hexagonal Mg2Ni (P6222): calculated and measured properties

### Lattice constant c
| source | value | notes |
|---|---|---|
| DFT (PBEsol) | 13.05 Å | calculated |
| DFT (PBE) | 13.2 Å | calculated |
| DFT-LDA | 12.9 Å | calculated |
| DFT (r2SCAN) | 13.06 Å | calculated |
| experiment | 13.21 Å | Mg2Ni type |
| experiment | 13.22 Å | hexagonal |
| experiment | 13.247 Å | hexagonal |
| experiment | 13.236 Å | diffraction |

### Debye temperature
| source | value | notes |
|---|---|---|
| DFT (r2SCAN) | 387 K | calculated |
| experiment | 420 K | Ni-site Debye temperature only, from gamma-ray scattering, nuclear resonant photon scattering |

### Density
| source | value | notes |
|---|---|---|
| DFT-LDA | 3.712 g/cm³ | calculated |
| DFT (r2SCAN) | 3.55 g/cm³ | calculated |
| DFT (PBE) | 3.462 g/cm³ | calculated |
| DFT (PBEsol) | 3.573 g/cm³ | calculated |
| experiment | 3.46 g/cm³ | Mg2Ni type |